r2SCAN+D4 run on germanium selenide in Pnnm, (110) surface finished: ionization potential (IP) = 4.60 eV [measured: GeSe (orthorhombic (GeS-type, Pnma)): ionisation energy 5.47 eV (photoemission)]
r2SCAN+rVV10 run on Zn5In4Ga4S17 in I-4, (100) surface finished: ionization potential (IP) = 6.57 eV
r²SCAN run on MnAl2O5 in Cmcm, (110) surface finished: ionization potential (IP) = 6.87 eV
r2SCAN+D4 run on metatelluric acid in P21/c, (100) surface finished: ionization potential (IP) = 7.87 eV
r2SCAN+rVV10 run on B3 magnesium telluride, (110) surface finished: ionization potential (IP) = 6.11 eV
r²SCAN run on barium indate in Pbam, (010) surface finished: ionization potential (IP) = 4.80 eV
r2SCAN+rVV10 run on LiAlSiTe2Se2 in C2, (100) surface finished: ionization potential (IP) = 5.90 eV
r²SCAN run on rhenium(VII) oxide in P21/c, (001) surface finished: ionization potential (IP) = 9.19 eV
r²SCAN run on RbBaCuSnSe4 in I-4, (100) surface finished: ionization potential (IP) = 4.79 eV
r²SCAN run on Ba3SnS5 in Pnma, (010) surface finished: ionization potential (IP) = 3.63 eV
r²SCAN run on BaLaCuThS5 in Fmmm, (101) surface finished: ionization potential (IP) = 5.16 eV
r2SCAN+rVV10 run on tetragonal BiOBr in P4/nmm, (001) surface finished: ionization potential (IP) = 7.44 eV [measured: BiOBr (P4/nmm): ionisation energy 5.94 eV (as-prepared powder, UPS)]
r2SCAN+rVV10 run on Li3CuO3 in P42/mnm, (101) surface finished: ionization potential (IP) = 4.83 eV
r2SCAN+rVV10 run on Mg3GeS4 in Cmmm, (201) surface finished: ionization potential (IP) = 4.78 eV
r2SCAN+rVV10 run on In4Al5Sb9 in I-4m2, (332) surface finished: ionization potential (IP) = 4.93 eV
r²SCAN run on lithium calcium germanate in I-42m, (001) surface finished: ionization potential (IP) = 5.32 eV
r²SCAN run on Sc7N9 in P4/mmm, (001) surface finished: ionization potential (IP) = 3.60 eV
r2SCAN+rVV10 run on Cs4Zr5O12 in P63/mmc, (0001) surface finished: ionization potential (IP) = 3.67 eV
r2SCAN+U+rVV10 run on ferric arsenate in P-1, (001) surface finished: ionization potential (IP) = 7.98 eV
r2SCAN+rVV10 run on Rb22Zn5As10O in P-1, (001) surface finished: ionization potential (IP) = 2.05 eV
r²SCAN run on BaNb2MoO6 in Cmcm, (001) surface finished: ionization potential (IP) = 1.60 eV
r²SCAN run on Gd2VO2Se2 in C2/m, (001) surface finished: ionization potential (IP) = 3.59 eV
r²SCAN run on AgAlCl4 in Cmmm, (331) surface finished: ionization potential (IP) = 7.04 eV
r²SCAN run on 2H delafossite copper indium oxide, (10-10) surface finished: ionization potential (IP) = 5.09 eV